Q: What does HSE06 hybrid DFT give for ε-InSe in P-6m2?
A: The theoretical band gap is 0.92 eV.
Measurements on it find a band gap of 1.31 eV (4 K, near-band-edge photoluminescence peak).

Q: What does GFN1-xTB (tight binding) give for hexagonal-diamond Ge (at 1.5 GPa)?
A: The theoretical band gap is 0.00 eV.

Q: What does HSE06@PBE give for ordered Sr$_{0.5}$Ca$_{0.5}$ZrO$_3$ in P4/mmm, #123?
A: The theoretical band gap is 5.22 eV.

Q: What does SCAN give for tantalum molybdenum platinum selenide (TaMoPt$_2$Se$_8$) in P$\bar{6}$m2, #187 (+1.6% uniaxial strain along [1-100])?
A: The theoretical band gap is 0.00 eV.

Q: What does DFT-LDA give for L12 CuAu$_3$ (+1% uniaxial strain along [001])?
A: The theoretical band gap is 0.00 eV.
Experiment gives unstrained CuAu3 (ordered L1_2, Pm-3m) a band gap of 0 eV (metallic, no gap).

Task: estimate the DFT (PBE) result for Mn2SeSO8 in Amm2 (spins ferromagnetic).
Answer: theoretical band gap 0.81 eV

Q: What does HSE06@PBE give for La2O2Se in P-3m1 (-0.5% biaxial strain in the (10-10) plane)?
A: The theoretical band gap is 3.50 eV.

Q: What does HSE06@PBE give for Mg2SiO4 in C2/m (at 7.5 GPa)?
A: The theoretical band gap is 6.84 eV.
In the lab, Mg2SiO4 (forsterite, Pnma) at ambient pressure shows a band gap of 8.8 eV.

Q: What does GFN1-xTB (tight binding) give for ordered Ge$_{0.25}$Si$_{0.75}$ in P3m1, #156 (+2.4% biaxial strain in the (0001) plane, other dimensions held)?
A: The theoretical band gap is 0.42 eV.

Q: What does LDA (VWN) give for zirconium molybdenum niobium nitride (ZrMo$_2$NbN$_4$) in Cmmm, #65 (on the lattice of ZrTi2NbN4)?
A: The theoretical band gap is 0.00 eV.

Q: What does r²SCANh give for chromium tantalum oxide (CrTaO$_4$) in Pmn2$_1$, #31 (spins alternating (001) planes)?
A: The theoretical band gap is 1.99 eV.
Experimentally, CrTaO4 (alloy, P42/mnm) has a band gap of 2.82 eV (UV-vis diffuse reflectance).

Task: estimate the HSE06@PBE result for a 2D sheet of H$_2$CdO$_2$ (+1% biaxial strain in its plane).
Answer: theoretical band gap 3.88 eV

Q: What does HSE06 hybrid DFT give for Al2GaNAs2 in P3m1?
A: The theoretical band gap is 0.00 eV.

Task: estimate the GFN1-xTB (tight binding) result for tantalum tungsten sulfide (TaW$_3$S$_8$) in Pmm2, #25 (+2% biaxial strain in the (010) plane, other dimensions held).
Answer: theoretical band gap 0.00 eV

Task: estimate the DFT-LDA result for the Mn-Pt-Pd-Ni compound Mn$_2$PtPd$_3$Ni$_6$ in Pmm2, #25.
Answer: theoretical band gap 0.00 eV

Task: estimate the DFT (PBE) result for barium tin titanium oxide (Ba$_2$SnTiO$_6$) in P4/mmm, #123 (on the lattice of Sr2SnTiO6).
Answer: theoretical band gap 1.95 eV